| Compound | Space group | Case | experiment | Theory | Remark | Average electron effective mass [m₀] |
|---|---|---|---|---|---|---|
| LiNbO3-type magnesium metatitanate | R3c | ε_[1-100] = +1.5%, uniaxial | - | PBEsol | doubtful | 1.82 |
| C4H4N8O2 | P2_1/c | ε_[001] = +2.4%, uniaxial | - | HISS | doubtful | 4.75 |
| C4H5BrClN3 | P-1 | - | - | optB86b-vdW | - | 4.03 |
| lithium aluminum diselenide (LiAlSe2) | I-42d | - | - | mBEEF | - | 0.42 |
| silver metasilicate (Ag2SiO3) | P2_12_12_1 | ε_[010] = +0.8%, uniaxial | - | r2SCAN | - | 0.50 |
| Hf4N2O5 | I4cm | - | - | PBEsol | - | 0.80 |
| C6H8Ga2O4 | P-1 | - | - | HSE06+D3(BJ) | - | 0.67 |
| In5GaAlP7 | R3m | - | - | r2SCAN | - | 0.13 |
| germanium oxide (GeO2) | Pbca | - | - | LDA | - | 0.23 |
| ordered MgSi0.5Ge0.5PAs | P1 | P1-ordered, unlike-pair fraction 58% | - | mBJ | - | 0.62 |
| CuCdAlSe3 | Cm | lattice fixed to that of CuCdAlS3 | - | r2SCAN | - | 0.16 |
| Al5GaN5As | P1 | ε_biax = +2.4% in the (001) plane, all other strains zero | - | PBEsol | - | 0.21 |
| CrFCl2 | Immm | (001) biaxial strain, ε = +1% | - | rev-vdW-DF2 | doubtful | 1.07 |
| bismuth oxyselenide (Bi2O2Se) | I4/mmm | - | electron mass = 0.14 m_e (body-centred tetragonal, single crystal, in the basal plane, 10 K, ARPES) | LAK | - | 0.20 |
| Ca5MgTe5S | Cm | (100) biaxial strain, ε = +1.5% | - | PBEsol | doubtful | 0.37 |
| Li2HgSiSTe3 | Cm | - | - | TASK | doubtful | 0.24 |